DFT results

## Rb3Br2Cl in P4/mmm, #123
G0W0@r2SCAN results
theoretical band gap by G0W0: 7.22 eV

## Ba2Sn3O8 in C2/m, #12, atoms: as cut
G0W0@r2SCAN results
theoretical band gap by G0W0: 4.43 eV

## Y3InO6 in R-3, #148
G0W0@r2SCAN results
theoretical band gap by G0W0: 5.76 eV
expt.: Y1.5In0.5O3 (alloy, Ia-3): band gap = 4.7 eV (film, UV-vis transmission)

## SnSe3 in P21/m, #11
G0W0@r2SCAN results
theoretical band gap by G0W0: 0.36 eV

## Sr2MgTeO6 in C2/m, #12
G0W0@r2SCAN results
theoretical band gap by G0W0: 5.60 eV

## LiAlSe2 in Pna21, atoms: as cut
G0W0@r2SCAN results
theoretical band gap by G0W0: 5.06 eV
expt.: band gap = 3.6 eV (powder, optical band gap)

## BiSc3S6 in C2/c, #15, against: Si
G0W0@r2SCAN results
theoretical band gap by G0W0: 2.89 eV

## CdAl4Sb4S in I-4, #82
G0W0@r2SCAN results
theoretical band gap by G0W0: 1.82 eV